Simulation summary

When Co3Ni2Si10 (Immm) (+1.5% biaxial strain in the (001) plane) is calculated with PBEsol, the maximum distance from Co to its first-shell neighbors is 2.325 Å and the strain perpendicular to the (001) plane is -1.176 %.
We ran PBEsol on tetragonal BaTiO<sub>3</sub> (P4mm) (-1% biaxial strain parallel to (001)) and found that its min. optical phonon freq. at Γ (imag. as negative) is 97.74 1/cm, its mean clamped-ion dielectric constant is 6.152, its directionally averaged long-wavelength refractive index is 2.480 and its extraordinary minus ordinary refractive index is -0.167. Experiment gives unstrained BaTiO3 (P4mm) a refractive index of 2.4 (average index) and a size of the birefringence of 0.097 (single crystal, at 450 nm). Experiment gives unstrained BaTiO3 (tetragonal perovskite, P4mm) an electronic permittivity of 5.3 (single crystal, ellipsometry).
When ordered W<sub>0.5</sub>Mo<sub>0.5</sub>Co<sub>3</sub> (P-6m2) (2.5 GPa) is calculated with PBEsol, the electronic DOS in a window of about ±0.2 eV centered on the Fermi energy is 0.793 states/eV per atom, the spin polarization ratio near the Fermi energy is -4.53 % and the largest single-site spin moment (m<sub>max</sub>) is 0.292 μ_B.
We ran WC on TaMoW<sub>2</sub> (Pmmm) and found that its ΔH<sub>f</sub> is -0.1 eV per atom.
When Sr2BiNbO6 (P4/mmm) is calculated with LAK, the cell volume per atom is 16 Å3/atom.
We ran revTPSS on wurtzite CdS (remark: without LO-TO splitting) and found that its highest optical phonon frequency at Γ is 285 1/cm. Experimentally, CdS (F-43m) has a highest zone-centre phonon of 246 cm⁻¹ (film, 4.1 nm, 100 K, in situ resonant Raman).
When Pt<sub>3</sub>Ni<sub>2</sub>Ge<sub>2</sub>Si<sub>3</sub> (Cmmm) (8 GPa) is calculated with LDA, the electronic DOS in a window of about ±0.2 eV centered on the Fermi energy is 0.415 states/eV per atom.
We ran revTPSS on Cs<sub>2</sub>AgAsBr<sub>6</sub> (P4/mmm) (remark: doubtful: it includes the strain energy of another functional's geometry) and found that its ΔH<sub>f</sub> is -1.1 eV per atom.